DFT-HSE06 run on ZnLaYAl (F-43m) finished: lowest zone-center optical phonon frequency (negative if imaginary) = 111.3 cm⁻¹
WC run on MgHf2Pt2 (Immm) finished: density of states within about 0.2 eV of the Fermi energy = 0.748 states/eV per atom
PET-OMAD-S (machine-learned potential) run on Hg4SnGe3S4 (P3m1) (remark: doubtful: it relaxed to a cell whose proportions differ from the given one's by over 8%) finished: K0 = 29 GPa
DFT-HSE06 run on wurtz-stannite AgCd2GaSe4 finished: calculated smallest direct gap = 1.495 eV, hole conductivity effective mass (directional harmonic mean) = 0.332 m₀ [lab value: band gap 1.7 eV (293 K, optical absorption edge)]